Simulation summary

MgPtPdAu in Pmmm was studied in DFT (PBEsol), where its λ_ep equals 0.257 and its mean free path of electrons at 300 K equals 16.31 nm. Within LAK, BaSi in Cmcm (remark: doubtful: it includes the strain energy of another functional's geometry) is found to have a formation energy from the elements of -0.4 eV per atom. In experiments on it, the formation enthalpy is -100.2 kJ/mol (powder, Knudsen effusion vapour pressures). Within HSE06 hybrid DFT, Rb2Te5 in C2/m (on the lattice of Cs2Te5) is found to have a calculated lowest direct bandgap of 1.362 eV. Within r2SCAN meta-GGA, AgGaSe2O8 in C2/m is found to have a lowest zone-center optical phonon frequency (negative if imaginary) of 47.64 cm-1, an average ε_∞ of 3.311 and a mean long-wavelength refractive index of 1.820. Within mBEEF, Mn3Fe in Pm-3m is found to have a near-Fermi-level density of states (DOS, window half-width ≈ 0.2 eV) of 1.348 states/eV per atom and an avg. Fermi velocity v_F of 3.289 10⁵ m/s. Within r2SCAN meta-GGA, MgAuZn2Se4 in I-42m (+2.4% biaxial strain parallel to (001), zero out-of-plane strain) (remark: without LO-TO splitting) is found to have a highest optical phonon frequency at Γ of 262 cm-1. Ir2Ni2GeSi in P4mm was studied in r2SCAN meta-GGA, where its near-Fermi-level density of states (DOS, window half-width ≈ 0.2 eV) equals 0.841 states/eV per atom, its Drude plasma energy ħω_p averaged over directions equals 3.467 eV, its in-plane Drude plasma frequency equals 3.296 eV, its Drude ħω_p (c-axis component) equals 3.785 eV, its bulk resistivity × MFP, directional mean equals 11.53 10⁻¹⁶ Ω m² and its bulk resistivity × MFP, basal plane equals 12.48 10⁻¹⁶ Ω m². K2GeH6 in P-3m1 was studied in DD-RSH-CAM, where its calculated E_gap equals 2.9 eV.